Computed values

Compound & Space group & Theory & Remark & Result & experiment \\
\hline
FeCo2 & P-3m1 & r²SCAN & - & highest magnetic moment on any atom 2.91 μ_B; μ_0M_s 2.27 T; modulus of the electron spin polarization P(EF) 60 %; E(lowest non-FM order) − E(FM) 254 meV per magnetic atom & - \\
Ba24CoV7O40 & Imm2, #44 & r²SCAN+U & the magnetic order is undecided & highest magnetic moment on any atom 2.39 μ_B; μ_0M_s 0.07 T; E(lowest non-FM order) − E(FM) 0.0 meV per magnetic atom & - \\
CoSbSe & P2/m & r²SCAN & - & highest magnetic moment on any atom 0.30 μ_B; μ_0M_s 0.04 T; modulus of the electron spin polarization P(EF) 14 %; E(lowest non-FM order) − E(FM) 5 meV per magnetic atom & - \\
In15MoTe8S16 & Cm, #8 & HSEsol & the magnetic order is undecided & highest magnetic moment on any atom 1.76 μ_B; μ_0M_s 0.03 T; E(lowest non-FM order) − E(FM) 0.0 meV per magnetic atom & - \\
Ni3AlO6 & P-3m1, #164 & r²SCANh & the magnetic order is undecided & highest magnetic moment on any atom 1.67 μ_B; μ_0M_s 0.30 T; E(lowest non-FM order) − E(FM) -8 meV per magnetic atom & - \\
CaIrF6 & R-3 & r²SCAN & the magnetic order is undecided & highest magnetic moment on any atom 0.52 μ_B; μ_0M_s 0.10 T; E(lowest non-FM order) − E(FM) 0.0 meV per magnetic atom & - \\
Ni7Ir3 & C2/m, #12 & r²SCAN & - & highest magnetic moment on any atom 0.92 μ_B; μ_0M_s 0.79 T; modulus of the electron spin polarization P(EF) 56 %; E(lowest non-FM order) − E(FM) 33 meV per magnetic atom & - \\
U3Ni4Si4 & Immm, #71 & r²SCAN & - & highest magnetic moment on any atom 2.13 μ_B; μ_0M_s 0.01 T; modulus of the electron spin polarization P(EF) 4 %; E(lowest non-FM order) − E(FM) -26 meV per magnetic atom & - \\
pyrochlore gadolinium ruthenate & - & r²SCAN & the magnetic order is undecided & highest magnetic moment on any atom 6.83 μ_B; μ_0M_s 0.00 T & - \\
Hf2Re3Mn & P63/mmc, #194 & r²SCAN & - & highest magnetic moment on any atom 3.11 μ_B; μ_0M_s 0.00 T; modulus of the electron spin polarization P(EF) 0.00 %; E(lowest non-FM order) − E(FM) -143 meV per magnetic atom & - \\
Ag8Hg3RhSn4Se16 & Cm, #8 & r²SCAN & - & highest magnetic moment on any atom 1.49 μ_B; μ_0M_s 0.00 T; modulus of the electron spin polarization P(EF) 0.00 %; E(lowest non-FM order) − E(FM) -21 meV per magnetic atom & - \\
Pt31ZrS32 & Imm2 & r²SCAN & - & highest magnetic moment on any atom 0.29 μ_B; μ_0M_s 0.00 T; modulus of the electron spin polarization P(EF) 0.00 %; E(lowest non-FM order) − E(FM) -10 meV per magnetic atom & - \\
Fe15Ge8O36 & P-1, #2 & r²SCAN+U & - & highest magnetic moment on any atom 3.99 μ_B; μ_0M_s 0.00 T; E(lowest non-FM order) − E(FM) -53 meV per magnetic atom & - \\
Fe53Ni & R32, #155 & r²SCAN & - & highest magnetic moment on any atom 3.11 μ_B; μ_0M_s 2.60 T; modulus of the electron spin polarization P(EF) 51 %; E(lowest non-FM order) − E(FM) 41 meV per magnetic atom & - \\
copper(II) molybdate-III & - & r²SCAN+U & - & highest magnetic moment on any atom 0.72 μ_B; μ_0M_s 0.00 T; E(lowest non-FM order) − E(FM) -12 meV per magnetic atom & - \\
V2O3 (vanadium(III) oxide) & C2/c, #15 & r²SCAN & - & highest magnetic moment on any atom 1.37 μ_B; μ_0M_s 0.00 T; modulus of the electron spin polarization P(EF) 0.00 %; E(lowest non-FM order) − E(FM) -22 meV per magnetic atom & ordered moment 1.2 μB (for V, neutron diffraction) \\
Sc10Sn3Te3 & P-62m, #189 & r²SCAN & - & highest magnetic moment on any atom 0.42 μ_B; μ_0M_s 0.11 T; modulus of the electron spin polarization P(EF) 27 %; E(lowest non-FM order) − E(FM) 9 meV per magnetic atom & - \\
Fe6AlSn & P4/mmm, #123 & r²SCAN & - & highest magnetic moment on any atom 2.74 μ_B; μ_0M_s 1.71 T; modulus of the electron spin polarization P(EF) 33 %; E(lowest non-FM order) − E(FM) 64 meV per magnetic atom & - \\
betaII-lithium iron silicate & - & HSE & - & highest magnetic moment on any atom 3.34 μ_B; μ_0M_s 0.00 T; E(lowest non-FM order) − E(FM) -5 meV per magnetic atom & - \\
delafossite silver ferrite & R-3m, #166 & r²SCAN+U & - & highest magnetic moment on any atom 4.01 μ_B; μ_0M_s 0.00 T; E(lowest non-FM order) − E(FM) -12 meV per magnetic atom & - \\
Lu3MgCo2 & P4/mmm, #123 & r²SCAN & - & highest magnetic moment on any atom 1.32 μ_B; μ_0M_s 0.11 T; modulus of the electron spin polarization P(EF) 46 %; E(lowest non-FM order) − E(FM) 12 meV per magnetic atom & - \\
RhPd2 & P-3m1, #164 & r²SCAN & - & highest magnetic moment on any atom 1.17 μ_B; μ_0M_s 0.54 T; modulus of the electron spin polarization P(EF) 30 %; E(lowest non-FM order) − E(FM) 21 meV per magnetic atom & - \\
HfTi2Mn & F-43m, #216 & r²SCAN & - & highest magnetic moment on any atom 3.39 μ_B; μ_0M_s 0.19 T; modulus of the electron spin polarization P(EF) 78 % & - \\
Sr4Ca11CuO16 & I4/mmm, #139 & r²SCAN0 & the magnetic order is undecided & highest magnetic moment on any atom 0.78 μ_B; μ_0M_s 0.03 T; E(lowest non-FM order) − E(FM) 0.0 meV per magnetic atom & - \\